Computed values

Formula	Space group	Case	Functional	Result	measured
NaCu3TiSe4	#8	-	DFT (r2SCAN)	κ_L along a at 300 K (BTE, r2SCAN) 1.40 W/m-K; r2SCAN lattice thermal conductivity κ_L in the b direction at 300 K from the phonon Boltzmann equation 1.78 W/m-K; r2SCAN BTE lattice thermal conductivity along c at 300 K 0.54 W/m-K; mean free path above which phonons carry half of the heat at 300 K (Boltzmann transport, r²SCAN) 31.7 nm; average lattice thermal conductivity κ_L at 300 K without isotope scattering (Boltzmann transport equation, r2SCAN) 1.24 W/m-K; four-phonon contribution to the total scattering rate of heat-carrying phonons at 300 K (BTE, r2SCAN) 12.6 %	-
LaYW2N6	Pc	-	r2SCANh	enthalpy of formation -1.17 eV/atom	-
ZrGeSi	#63	-	DFT (r2SCAN)	enthalpy of formation -0.65 eV/atom	-
LiAuZn2	#225	-	DFT (r2SCAN)	bulk elastic modulus 96 GPa	-
KVO2	#12	-	r2SCAN+U	calculated E_g^dir 1.32 eV	-
K2Ca6Si4O15	P2/c	-	hybrid DFT (HSE06)	calculated E_g^dir 6.66 eV	-
Li6BeO4	#15	-	DFT (r2SCAN)	volume per atom 7.8 Å³/atom	-
magnesium sulfide	#216	-	hybrid DFT (HSE06)	calculated E_g^dir 4.52 eV; density 2.06 g/cm3; ΔE vs. competing phases 22 meV atom⁻¹	MgS (cubic, Fm-3m): density = 2.68 g/cm³ (theoretical density)
delafossite copper gallium oxide	#166	-	hybrid DFT (HSE06)	highest zone-centre vibrational wavenumber from HSE06, excluding the LO shift 729 1/cm; IR intensity of the strongest mode (HSE06) 1385 km/mol per formula unit; summed intensity of all IR-active modes per unit volume with the HSE06 hybrid functional 47.57 km/mol per Å³; fraction of the total IR intensity in the strongest line (HSE06) 66 %; HSE06 frequency of the most intense IR mode 379 1/cm	highest zone-centre phonon = 729 cm⁻¹ (rhombohedral delafossite, Raman spectroscopy)
SrCa2	#227	-	DFT (r2SCAN)	enthalpy of formation 0.04 eV/atom	-
ZrSnN2	#160	-	r2SCANh	enthalpy of formation -0.75 eV/atom	-
Ir2OsTe6	#62	-	DFT (r2SCAN)	density 10.19 g/cm3; ΔE vs. competing phases 1 meV atom⁻¹; cohesive energy (E_coh) 4.28 eV/atom	-
Sc2MgTiB4N2	#160	spin-orbit: if heavy	DFT (r2SCAN)	lowest principal value of ρ_e-ph at 300 K from r2SCAN with any correction for spin-orbit interaction 27.06 uOhm cm; ρ_max/ρ_min over directions (r2SCAN, SOC-corrected where applicable) 3.14; phonon-limited resistivity at 77 K from the Ziman formula (r2SCAN, including any spin-orbit correction) 1.30 uOhm cm; phonon-limited TCR at 300 K 0.529 % per K; r2SCAN Drude scattering time τ of electrons at 300 K, including any SOC correction 12.1 fs; plasma energy ħω_p calculated with r2SCAN, including any SOC shift 3.40 eV	-
Sb8O8BrCl3F4	#6	-	r2SCAN+rVV10	calculated band gap E_g 2.40 eV	-
Pt2HfO6	Pmn21	-	hybrid DFT (HSE06)	calculated band gap E_g 2.25 eV	-
FePdSe	#129	-	DFT (r2SCAN)	volume per atom 19.6 Å³/atom	-